DFT results

| Formula | Symmetry | System | Functional | Result | measured |
|---|---|---|---|---|---|
| monoclinic Pt5Pd2NiSi8 | Pm | - | DFT-PBE | unit-cell parameter a 5.994 Å; lattice constant b 3.570 Å; cell parameter along the c axis 11.16 Å; lattice parameter β (conventional cell) 90.02 degrees | - |
| Al2InGaSe4 | - | sheet | DFT-PBE | unit-cell parameter a 3.854 Å; lattice constant b 6.684 Å; distance between the outermost atomic planes 5.147 Å | - |
| A15 trimolybdenum silicide | - | - | DFT (LDA) | unit-cell parameter a 4.843 Å | a = 4.89 Å |
| rhombohedral HfNbCN | R3m | O-on-C substitution, 1-in-7 replacement | DFT-r2SCAN | unit-cell parameter a 3.192 Å; cell parameter along the c axis 15.68 Å; doped-site bond distance d_avg, averaged over the 6 nearest neighbours 2.364 Å; relative variation of the volume per atom 0.091 % | - |
| orthorhombic RuIr3O8 | Cmmm | - | DFT-PBEsol | unit-cell parameter a 6.333 Å; lattice constant b 6.335 Å; cell parameter along the c axis 6.298 Å | - |
| triclinic TeSe5 | P1 | Bi-on-Se substitution (site 1 of 5), 1-in-25 replacement | DFT-PBE | unit-cell parameter a 4.450 Å; lattice constant b 6.798 Å; cell parameter along the c axis 6.916 Å; doped-site bond distance d_avg, averaged over the 2 nearest neighbours 2.756 Å; relative variation of the volume per atom -1.689 % | - |
| rhombohedral Hf2Zr2TiN5 | R3m | - | DFT-r2SCAN | unit-cell parameter a 3.183 Å; cell parameter along the c axis 38.96 Å | - |
| monoclinic Ag3Cu5O4 | Pm | N-on-O substitution (next to 1 Cu), 12.5% N substitution | DFT-PBEsol | unit-cell parameter a 4.470 Å; lattice constant b 6.331 Å; cell parameter along the c axis 6.052 Å; mean dopant–nearest-neighbour distance 1.778 Å; relative variation of the volume per atom -0.415 % | - |
| monoclinic Fe3PtPd4Ni4 | Pm | Ag-on-Pd substitution (next to 4 Fe, 2 Ni, 4 Pd and 2 Pt), 25% Ag substitution | DFT-PBE | unit-cell parameter a 5.451 Å; lattice constant b 3.626 Å; cell parameter along the c axis 8.597 Å; doped-site bond distance d_avg, averaged over the 12 nearest neighbours 2.737 Å; relative variation of the volume per atom 1.426 % | - |
| marcasite-type RuAs2 | Pnnm | - | DFT-r2SCAN | unit-cell parameter a 5.434 Å; lattice constant b 6.203 Å; cell parameter along the c axis 3.001 Å | a = 5.41, b = 6.17 Å (on the paper's own axes) |
| rock-salt silver bromide | Fm-3m | Hg-on-Ag substitution, 1-in-16 replacement | DFT-PBEsol | unit-cell parameter a 5.699 Å; doped-site bond distance d_avg, averaged over the 6 nearest neighbours 2.989 Å; relative variation of the volume per atom 1.381 % | - |
| tetragonal CsMn2P2 | I4/mmm | As-on-P substitution, 1-in-10 replacement | DFT-PBE | unit-cell parameter a 3.824 Å; cell parameter along the c axis 14.87 Å; doped-site bond distance d_avg, averaged over the 4 nearest neighbours 2.393 Å; relative variation of the volume per atom 0.870 % | - |
| orthorhombic W3VS8 | Pmm2 | - | r2SCAN+D3(BJ) | unit-cell parameter a 3.169 Å; lattice constant b 12.19 Å; cell parameter along the c axis 5.496 Å; density ρ 6.718 g cm⁻³; average distance from each atom to its closest neighbor 2.380 Å; average distance between W and its 6 nearest neighbours 2.399 Å | - |
| tetragonal In2GaAlSb4 | P-4m2 | Mg-on-Ga substitution, 1-in-4 replacement | DFT-r2SCAN | unit-cell parameter a 4.500 Å; cell parameter along the c axis 12.82 Å; doped-site bond distance d_avg, averaged over the 4 nearest neighbours 2.778 Å; relative variation of the volume per atom 1.101 % | - |
| trigonal Cd3SSeTe | P3m1 | Bi-on-Te substitution, ε_biaxial = -1.5%, strain plane (0001) in the ordered-cell basis, doping level 1/4 | DFT-PBEsol | unit-cell parameter a 4.270 Å; cell parameter along the c axis 10.91 Å; doped-site bond distance d_avg, averaged over the 4 nearest neighbours 2.812 Å; relative variation of the volume per atom 0.966 % | - |
| trigonal TiTaW2 | P-3m1 | Hf-on-Ti substitution (next to 6 Ta and 8 W), 11.1% Hf substitution | DFT-r2SCAN | unit-cell parameter a 4.550 Å; cell parameter along the c axis 11.13 Å; doped-site bond distance d_avg, averaged over the 14 nearest neighbours 2.996 Å; relative variation of the volume per atom 0.759 % | - |
| tetragonal BaTi2As2O | P4/mmm | - | DFT-PBE | unit-cell parameter a 4.054 Å; cell parameter along the c axis 7.395 Å | a = 4.046, c = 7.272 Å (powder) |
| MnFe2Pt2Ni7 | Pmm2 | Cu substituting for Fe (next to 12 Ni), 12.5% Cu | DFT-PBE | unit-cell parameter a 3.646 Å; lattice constant b 3.675 Å; cell parameter along the c axis 10.86 Å; doped-site bond distance d_avg, averaged over the 12 nearest neighbours 2.545 Å; relative variation of the volume per atom -0.077 % | - |
| tetragonal HfZrTi2O8 | I-4 | - | DFT-PBE | unit-cell parameter a 4.984 Å; cell parameter along the c axis 10.53 Å | - |
| tetragonal SrTiO3 | I4/mcm | - | DFT-PBE | unit-cell parameter a 5.557 Å; cell parameter along the c axis 7.897 Å | a = 5.507, c = 7.796 Å (50 K) |
| rhombohedral In3Ga2As3Sb2 | R3m | - | DFT-r2SCAN | unit-cell parameter a 4.329 Å; cell parameter along the c axis 53.17 Å; density ρ 5.498 g cm⁻³; average distance from each atom to its closest neighbor 2.606 Å; shortest nearest-neighbor distance 2.460 Å | - |
| tetragonal CuSn3O4 | P4mm | - | rev-vdW-DF2 | unit-cell parameter a 3.847 Å; cell parameter along the c axis 9.012 Å | - |
| HfTiC2 | R-3m | Zr substituting for Ti, 1 in 7 | DFT-PBE | unit-cell parameter a 3.206 Å; cell parameter along the c axis 15.65 Å; doped-site bond distance d_avg, averaged over the 6 nearest neighbours 2.283 Å; relative variation of the volume per atom 1.906 % | - |
| rhombohedral Ni2Al5 | R-3m | Ge-on-Al substitution (site 2 of 3), 1-in-20 replacement | DFT-PBEsol | unit-cell parameter a 2.820 Å; cell parameter along the c axis 42.54 Å; relative variation of the volume per atom 0.262 % | - |
| orthorhombic Ta2W | Fmmm | - | DFT-PBEsol | unit-cell parameter a 3.223 Å; lattice constant b 4.614 Å; cell parameter along the c axis 13.64 Å; density ρ 17.87 g cm⁻³; average distance from each atom to its closest neighbor 2.753 Å; shortest nearest-neighbor distance 2.753 Å | - |
| Ti2AlN MAX phase | - | - | DFT-PBEsol | unit-cell parameter a 2.966 Å; cell parameter along the c axis 13.53 Å | a = 2.989, c = 13.614 Å (H phase, 298 K) |
| Ti8Al4CN3 | P-3m1 | - | DFT-r2SCAN | unit-cell parameter a 3.001 Å; cell parameter along the c axis 27.27 Å | - |
| Al4TeSe2S | P3m1 | - | PBE+D3(BJ) | unit-cell parameter a 3.770 Å; cell parameter along the c axis 16.33 Å | - |
| hexagonal Ti3Se4 | P63/m | - | DFT-PBE | unit-cell parameter a 9.924 Å; cell parameter along the c axis 3.563 Å; density ρ 5.021 g cm⁻³; average distance from each atom to its closest neighbor 2.563 Å; shortest nearest-neighbor distance 2.555 Å | - |
| Sr2CrVO6 | Fm-3m | - | DFT-PBE | unit-cell parameter a 7.731 Å | - |
| altaite (lead telluride) | - | - | DFT-PBEsol | unit-cell parameter a 6.444 Å; density ρ 8.311 g cm⁻³; average distance from each atom to its closest neighbor 3.222 Å; shortest nearest-neighbor distance 3.222 Å | a = 6.439 Å (rock-salt), density 8.16 g/cm³ (given as specific gravity) |
| LiB2C4 | Cmmm | N substituting for B, 1 in 8 | DFT-PBE | unit-cell parameter a 4.513 Å; lattice constant b 7.787 Å; cell parameter along the c axis 3.792 Å; doped-site bond distance d_avg, averaged over the 3 nearest neighbours 1.478 Å; relative variation of the volume per atom 0.096 % | - |